Calculated properties

With r2SCAN, we obtain for a neutral Yb self-interstitial (Yb_{i}) in CsYbCoS3 (Cmcm, #63) (36-atom supercell) (remark: 4f moments left out) a density of states within about 0.4 eV of the Fermi energy of 0.399 states/eV per atom, a spin polarisation in the vicinity of the Fermi level of -16.32 %, a total magnetic moment per cell of 15.62 Bohr magnetons and a largest local magnetic moment (spin contribution) of 2.443 Bohr magnetons.
Calculations on Nb2CrCo (P4/mmm, #123) with PBEsol yield a density of states within about 0.4 eV of the Fermi energy of 0.985 states/eV per atom, a polycrystalline shear modulus in the Voigt-Reuss-Hill approximation of 58.03 GPa, a Young's modulus (Voigt–Reuss–Hill average) of 160.3 GPa, an elastic modulus C11 of 345.5 GPa, an elastic modulus C12 of 179.9 GPa and an elastic modulus C13 of 154.0 GPa.
With PBEsol, we obtain for FeGaAl (I4mm) a lowest zone-center optical phonon frequency (negative if imaginary) of 215.9 cm-1.
With PBEsol, we obtain for the (010) surface of NbW2Mo (Immm) (9.0 Å film) an E_surf of 3.21 J/m2.
With HSE06, we obtain for a Ba2SrZn2Ga2(11-20) slab (R-3m, #166) (9.0 Å thin film) (remark: doubtful: it includes the strain energy of another functional's geometry) an E_surf of 0.60 J/m2.
With mBEEF, we obtain for a Li4SrAs2(11-20) slab (R-3m, #166) (4.4 Å thin film) (remark: doubtful: it includes the strain energy of another functional's geometry) an E_surf of 0.64 J/m2.
With r2SCAN+SOC, we obtain for a Cd dopant on a Zn site (Cd_{Zn}) in ZnAl (P4/mmm, #123) (site fraction 1/16) a density of states within about 0.4 eV of the Fermi energy of 0.313 states/eV per atom.
With HSE06, we obtain for a SrReF6(110) slab (Fm-3m, #225) (9.2 Å thin film) an electron affinity of 3.76 eV.
With PET-OMat-S (machine-learned potential), we obtain for Sr3Au6Zn3AlGa2 (F222, #22) a volume per atom of 22.2 Å³/atom.
Calculations on a neutral missing Ru atom (v_{Ru}) (next to 3 Ga and 6 U) in URuGa (P31m, #157) (27-atom supercell) with PBEsol yield an average outward breathing displacement of the defect's nearest neighbours of -0.131 Å and a largest host-atom relaxation distance of 0.721 Å.
With r2SCAN, we obtain for a neutral missing Cs atom (v_{Cs}) in CsBe2I5 (C2, #5) (vs. pure elements, 32 atoms/cell) (remark: doubtful: it includes the strain energy of another functional's geometry) an E_f of 4.78 eV.
With PET-OMat-S+D3(BJ) (machine-learned potential), we obtain for an IrSiTe(100) slab (P21/c, #14) (5.8 Å thin film) an E_surf of 1.25 J/m2.
With PBEsol, we obtain for a Lu dopant on a Mn site (Lu_{Mn}) in L21 Co2MnGa (site fraction 1/8) a substitution energy of 0.22 eV.
Calculations on AlB2-type TiB2 (P6/mmm) with PBEsol yield a density of states within about 0.4 eV of the Fermi energy of 0.134 states/eV per atom.
With SOGGA11, we obtain for Ir substituting for Ru in NbRuNiAl (I-4m2) (1 in 8) (remark: doubtful: it includes the strain energy of another functional's geometry) a substitution energy of -0.52 eV.
With LAK, we obtain for a neutral missing Se atom (v_{Se}) (next to 4 Sc) in MgYSc4Se8 (R3m, #160) (vs. pure elements, 28 atoms/cell) (remark: doubtful: it includes the strain energy of another functional's geometry) an E_f of 4.55 eV.
With r2SCAN, we obtain for Mg substituting for Bi in PtPdAuBi (F-43m) (1 in 8) a lattice parameter a of 6.615 Å, a doped-site bond distance d_avg, averaged over the 8 nearest neighbours of 2.831 Å and a per-atom volume change ΔV/V_0 of -1.654 %.
With MACE-MPA-0 (machine-learned potential), we obtain for Pt2Pd3Cu (P4/mmm) an elastic modulus C44 of 85.03 GPa, a Hill-averaged Poisson ratio of 0.351, a polycrystalline longitudinal sound velocity of 4.290 km s⁻¹, a S-wave velocity of the polycrystalline material of 2.054 km s⁻¹ and a Debye temperature (elastic) of 279.4 K.
Calculations on the (110) surface of Na2HgSe2 (I4/mmm) (9.0 Å film) with HSE06 yield an average nearest-neighbor distance of 2.645 Å, a slab thickness between the outermost nuclei of 6.239 Å and a shortest interatomic distance d_min of 2.435 Å.
Calculations on the (110) surface of Ag9Cu (Pmmm) (4.6 Å film) with r2SCAN+D3(BJ)-ATM yield a density of states within about 0.2 eV of the Fermi energy of 0.265 states/eV per atom.
Calculations on an As dopant on a P site (As_{P}) in KZnP (P63/mmc, #194) (site fraction 1/8) with r2SCAN+rVV10 yield a substitution energy of 0.01 eV.
With TM, we obtain for the (10-11) surface of Co2PdNi2 (R-3m) (6.6 Å film) (remark: doubtful: it includes the strain energy of another functional's geometry) an E_surf of 2.66 J/m2.
With SG4, we obtain for a Ca6ZnGa(100) slab (I4/mmm, #139) (13.1 Å thin film) a density of states within about 0.2 eV of the Fermi energy of 0.946 states/eV per atom.
With r2SCAN, we obtain for neutral antisite Au on the Zn sublattice (Au_{Zn}) (8-fold site) in La2Au3Zn6 (P31m, #157) (vs. pure elements, 33 atoms/cell) an E_f of -0.49 eV.
With B1WC, we obtain for Bi substituting for Se in Sr2Mn2OSe2F2 (I4/mmm) (1 in 8) (remark: doubtful) a total magnetic moment per cell of 0.001 Bohr magnetons and a largest local magnetic moment (spin contribution) of 4.385 Bohr magnetons.
Calculations on a CaRuCuSi2(100) slab (I-4m2, #119) (8.0 Å thin film) with r2SCAN yield a work function φ of 3.94 eV.
Calculations on Mg2ZrRh (I4/mmm, #139) with r2SCAN+SOC (remark: doubtful: it includes the strain energy of another functional's geometry) yield a formation energy per atom of -0.38 eV/atom.
With r2SCAN+D3(BJ)-ATM+SOC, we obtain for a Bi dopant on a Te site (Bi_{Te}) in Ag2SnSe2Te (Cm, #8) (site fraction 1/6) (remark: doubtful: it includes the strain energy of another functional's geometry) a substitution energy of 0.83 eV.
Calculations on a scheelite strontium tungstate(101) slab (I41/a, #88) (9.8 Å thin film) with HLE16 yield an electron affinity of 2.89 eV.
With r2SCAN+SOC, we obtain for neutral antisite Al on the In sublattice (Al_{In}) (next to 4 As) in ordered In0.75Al0.25As0.75Sb0.25 (Pm, #6) (vs. pure elements, 32 atoms/cell) (remark: doubtful: it includes the strain energy of another functional's geometry) an E_f of -0.30 eV.
Calculations on MgScZr (P4/nmm, #129) with HISS yield a calculated energy band gap of 0.00 eV.
Calculations on P substituting for O in BaIn2O4 (I41/amd) (1 in 16) with DD-r2SCANH (remark: doubtful) yield a calculated maximum bandgap in the neighbourhood of the Fermi energy of 1.864 eV. When undoped BaIn2O4 (monoclinic, P21/c) is measured, the band gap is 2.8 eV (powder, diffuse reflectance).